We ran r2SCAN on intermetallic SnMoNi6 in Pmm2, No. 25 (1/1 SL) and found that its atomic volume is 12.0 Å3/atom. When intermetallic TiFeSn in F-43m, No. 216 is calculated with PBE, the atomic volume is 18.3 Å3/atom. In experiments on it, the volume is 21.14 Å³/atom (diffraction). We ran LDA on CdHgZn2Te4 in P3m1 (2 + 2 superlattice) and found that its atomic volume is 30.4 Å3/atom. When HgPbMg2Se4 in P3m1 (1 + 1 superlattice) is calculated with r2SCAN, the atomic volume is 30.0 Å3/atom.